First-principles data

Calculations on MoSeS in P-3m1, #164 ((0001) biaxial strain, ε_∥ = +1.6%, ε_⊥ = 0) with GFN1-xTB (tight binding) (remark: doubtful: it relaxed to a cell whose proportions differ from the given one's by over 8%) yield a harmonic average of the effective mass of holes over crystal directions of 1.336 m₀, an E(ε) − E(0) of 5.126 meV atom⁻¹ and a half-trace of the in-plane stress tensor (compression negative) of 2.613 GPa. With PBE+D3, we obtain for SrCeO3 in P3m1 (+2.4% biaxial strain in the (0001) plane, other dimensions held) an E(ε) − E(0) of 15.10 meV atom⁻¹ and a half-trace of the in-plane stress tensor (compression negative) of 6.363 GPa. Calculations on MnFeGe in P63/mmc, #194 with DFT-PBEsol yield a net spin moment of 0.94 μB/atom. Calculations on GaSi2VO8 in I-4m2, #119 with DFT (LDA) yield a theoretical band-gap energy of 1.30 eV. Calculations on Ti2CN in R-3m, #166 ((0001) biaxial strain, ε_∥ = +3%, ε_⊥ = 0) with WC yield an average DOS within approximately ±0.2 eV of the Fermi level of 0.352 states/eV per atom and a mean magnitude of the group velocity on the Fermi surface of 5.592 10⁵ m/s. Calculations on SrAl2TiO6 in I-42m, #121 with MACE-MPA-0 (machine-learned potential) yield a ΔH_f of -2.94 eV atom⁻¹. With DFT-PBE, we obtain for B2 NaCl in Pm-3m a D_calc of 2.264 g cm⁻³, a ⟨d_NN⟩ of 3.031 Å, a lattice parameter a of 3.500 Å and a smallest separation between any sodium atom and another atom of 3.031 Å. Experiment gives NaCl (halite, Fm-3m) a density of 2.2 g/cm³. With DFT-PBEsol, we obtain for AgTlI2 in I4/mcm, #140 ((001) biaxial strain, ε = +0.5%) a lattice parameter a of 8.247 Å, a lattice parameter c of 7.539 Å, a D_calc of 7.333 g cm⁻³, a ⟨d_NN⟩ of 3.011 Å, a min. I–1NN distance of 2.827 Å and a maximum distance from I to its first-shell neighbors of 2.827 Å. Measurements on unstrained AgTlI2 (I4/mcm) find a = 8.35, c = 7.66 Å (300 K, X-ray diffraction). With DFT-PBEsol, we obtain for TiTa in P-6m2 an average DOS within approximately ±0.2 eV of the Fermi level of 1.536 states/eV per atom and a mean magnitude of the group velocity on the Fermi surface of 3.051 10⁵ m/s. With DFT-PBE, we obtain for B1 SiC (remark: doubtful: it includes the strain energy of another functional's geometry) a relative total energy (P3m1 phase taken as zero) of 741.2 meV atom⁻¹. Calculations on wurtzite AlP in P63mc, #186 with WC yield a harmonic average of the effective mass of holes over crystal directions of 0.427 m₀. With DFT-PBEsol, we obtain for ZnSnO3 in R32, #155 (R32 starting configuration) (remark: without LO-TO splitting) a maximum zone-center phonon frequency (no LO-TO splitting) of 642 cm^-1. Calculations on AuSbTe2 in R3m, #160 ((0001) biaxial strain, ε = -0.5%) with PET-MAD-S 1.6 (machine-learned potential) yield a volume of 27.5 Å^3/atom. With DFT-PBE, we obtain for ordered Ta0.5Nb0.5N in Pmm2, #25 ((100) biaxial strain, ε = +2.4%) an average DOS within approximately ±0.4 eV of the Fermi level of 0.103 states/eV per atom, an E(ε) − E(0) of 27.71 meV atom⁻¹ and a half-trace of the in-plane stress tensor (compression negative) of 16.38 GPa. With DFT-PBE, we obtain for ScInO3 in R3c, #161 ((0001) biaxial strain, ε_∥ = -4.5%, ε_⊥ = 0) (remark: without LO-TO splitting) a maximum zone-center phonon frequency (no LO-TO splitting) of 702 cm^-1. With DFT-PBE, we obtain for ordered WSi0.5Ge1.5 in Amm2, #38 a theoretical band-gap energy of 0.00 eV.